r2SCAN gives LiIrS2 (R-3m) an average volume per atom of 16.1 Å^3/atom.

HSE06 gives LiGaSiO4 (I-4) a magnetic moment of 0.00 Bohr magnetons per atom.

When Na0.5Bi0.5TiO3 (alloy, rhombohedral perovskite, R3c) is measured, the density is 6.01 g/cm³ (ceramic, X-ray density, powder XRD Rietveld). r2SCAN predicts that NaBiTi2O6 (P4mm) has a density ρ of 5.56 g/cc and a formation energy with respect to competing phases of 14 meV per atom.

HSE06 predicts that Li2GeS3 (Cmc2_1) has a computed band gap of 2.27 eV.

r2SCAN predicts that Na2CdZnF6 (P2_1/c) has an average volume per atom of 12.7 Å^3/atom.

r2SCAN predicts that VP (P-6m2) has a computed band gap of 0.00 eV.

r2SCAN gives Li7Si2 (P-3m1) a magnetic moment of 0.00 Bohr magnetons per atom.

r2SCAN predicts that Li3MgPd2Ge2 (R3m) has an intermediate principal plasma energy normalized to the largest of 1.

r2SCAN+rVV10 gives TiIrP (F-43m) a density ρ of 9.44 g/cc and an atomisation energy per atom of 6.40 eV per atom.

r2SCAN+rVV10 gives ScI3 (P63/mcm) an average volume per atom of 39.2 Å^3/atom.

HSE06 with spin-orbit coupling predicts that BiInTeSe2 (R3m) has a HSE06 band-gap energy (SOC included) of 0.27 eV, a VBM spin splitting (HSE06) of 0.000 meV, a HSE06 Rashba coefficient α_R at the VBM of 0.00 eV Å, a CBM spin splitting (HSE06) of 162 meV, an α_R (CBM, HSE06) of 1.53 eV Å and a proportion of conduction band edge spin polarization along one axis, HSE06 hybrid functional of 50 %.

AMSET in r2SCAN with spin-orbit coupling gives BaMg2Sb2 (P-3m1) (temperature: 600, carriers: holes, doping: 19) a μ_p at 600 K from AMSET of 25 cm²/(V s) and a Seebeck coefficient calculated with AMSET at 600 K and a hole concentration of 10¹⁹ cm⁻³ of 344 uV/K.

r2SCAN predicts that Rb2HfI6 (P4/mnc) has a high-frequency dielectric constant ε_∞ (r2SCAN) of 4.02.

HSE06 predicts that GaVO4 (I-4) has a computed band gap of 5.02 eV.

r2SCAN+rVV10 gives PbPtF8 (C2) an average volume per atom of 12.7 Å^3/atom.

a calculation of effective masses (r2SCAN on HSE06+D3's structure, without spin-orbit coupling) predicts that Y2CBr2 (R-3m) has an avg. m_h* of 1.73 mₑ, an electron DOS mass of 2.49 mₑ, an electron effective mass along the lightest direction (r2SCAN) of 0.38 mₑ, an electron effective mass in the heaviest direction of 16.98 mₑ, an energy of the next band above the CBM at the same k-point, relative to the CBM of 3.33 eV and a hole DOS mass of 5.27 mₑ.

r2SCAN+rVV10 gives PbSnF4 (P2/c) (remark: without LO-TO splitting) a highest Γ-point phonon frequency of 439 cm-1.

Experimentally, AgNO2 (Imm2) has a density of 4.453 g/cm³. HSE06+D3 predicts that AgNO2 (Imm2) has a computed lowest direct bandgap of 3.69 eV, a density ρ of 4.54 g/cc and a formation energy with respect to competing phases of 133 meV per atom.

Experiment gives BiCl3 (Pna21) a volume of 27.58 Å³/atom (diffraction). r2SCAN predicts that BiCl3 (Pnma) has an average volume per atom of 27.7 Å^3/atom.

r2SCAN predicts that KLiZn3O4 (Cm) has an electron effective mass of 0.33 mₑ.

rev-vdW-DF2 predicts that Ti2O3(CNO)2 (P-1) has an average volume per atom of 13.3 Å^3/atom.

r2SCAN+D4 predicts that YSbTe4 (P4mm) has a magnetic moment of 0.00 Bohr magnetons per atom.

r2SCAN gives CuGaGe2P4 (I-4) a magnetic moment of 0.00 Bohr magnetons per atom.

r2SCAN, for the best-conducting or the mean polarisation gives LiMg2Ga2 (P4/mbm) a lowest plasmon energy ħω_p (highest-conductivity or averaged polarization) of 12.39 eV.